Simulation summary

* HfKCsF6 (P3m1), (0001) biaxial strain, ε = -2.4%: HSE06@PBE calculated band gap 9.61 eV
* Ga4Al2P5As (Cm), +2% biaxial strain in the (001) plane, other dimensions held: HSE06@PBE calculated smallest direct gap 1.970 eV
* Hf4C3N (R-3m), (11-20) biaxial strain, ε = -1.2%: PBEsol volume 11.8 Å³/atom
* BaSr2Zr3O9 (P4/mmm): PBEsol formation energy -3.38 eV/atom
* MoWO6 (P4cc), under biaxial strain of -2.4% in the (001) plane, other dimensions fixed: PBEsol mean distance to the nearest neighbour 1.805 Å, shortest distance from W to its first shell of neighbours 1.747 Å, longest distance from W to its first shell of neighbours 1.887 Å
* Mg2BaSb2 (P-3m1): r2SCAN calculated smallest direct gap 1.929 eV
* Ga4Cu3Ba (P4/mmm): PET-OMat-S (machine-learned potential) elastic constant C44 25.11 GPa, Poisson's ratio (Hill average) 0.327, longitudinal speed of sound in a polycrystal 3.620 km/s, transverse speed of sound in a polycrystal 1.837 km/s, elastic Debye temperature 228.4 K
* Y2AlSi2 (Immm), +4.5% uniaxial strain along [010]: PBEsol density of states within about 0.2 eV of the Fermi level 0.491 states/eV per atom, energy relative to the unstrained cell 10.19 meV/atom, uniaxial stress, positive in tension 4.302 GPa
* tungsten trisulfide (WS3) (P-42_1m): HSEsol calculated band gap 1.75 eV
* HgCd5S6 (P3m1): WC calculated band gap 0.50 eV
* AlGaP2 (P3m1): r2SCAN hole mass (harmonic mean over directions) 0.347 m_e
* chromium vanadate (CrVO4) (Imma): PBE largest spin moment on one atom 2.325 μB, energy relative to the Cmmm structure 3.07 meV/atom [experiment: CrVO4 (CrVO4 type, Cmcm): ordered moment 2.1 μB (for Cr, neutron diffraction)]
* Zr3HfO8 (Amm2): PBE (remark: doubtful) hole mass (harmonic mean over directions) 1.203 m_e
* Mg6TeS2Se3 (C2): PBEsol electron effective mass 0.20 m_e
* Sn6SSe2Te3 (C2/m): PET-OMat-S (machine-learned potential) bulk modulus 45 GPa
* Ge2Ga2Te5 (P-3m1), +3% biaxial strain in the (0001) plane, other dimensions held: r2SCAN+rVV10 (remark: doubtful) energy relative to the unstrained cell 16.04 meV/atom
* Mo2ZrHfN4 (Cm): PET-OMat-S (machine-learned potential) formation energy -1.04 eV/atom
* rock-salt strontium selenide: PET-OMAD-S (machine-learned potential) shear modulus (Hill average) 26.73 GPa, Young's modulus (Hill average) 65.73 GPa, elastic constant C11 98.92 GPa, elastic constant C12 11.27 GPa, elastic constant C44 18.98 GPa, Poisson's ratio (Hill average) 0.229
* cubic barium titanate: PBE volume 13.0 Å³/atom [experiment: volume 12.86 Å³/atom (diffraction)]
* Al3B5N8 (Imm2), external pressure of 3 GPa: rev-vdW-DF2 longest distance from N to its first shell of neighbours 1.626 Å, change in volume -6.576 %
* Ni3Co (Cmmm): MACE-MPA-0 (machine-learned potential) shear modulus (Hill average) 105.6 GPa, Young's modulus (Hill average) 272.7 GPa, Poisson's ratio (Hill average) 0.292, longitudinal speed of sound in a polycrystal 6.347 km/s, transverse speed of sound in a polycrystal 3.442 km/s, elastic Debye temperature 514.9 K
* B5AlP4As2 (Cm): GFN1-xTB (tight binding) elastic Debye temperature 701.5 K
* SiO2 (P6222), +1.5% uniaxial strain along [1-100]: MACE-MPA-0 (machine-learned potential) volume 14.1 Å³/atom [experiment: unstrained SiO2 (P6222): volume 13.23 Å³/atom (diffraction)]
* SnMoS4 (P2/m): rev-vdW-DF2 formation energy -0.55 eV/atom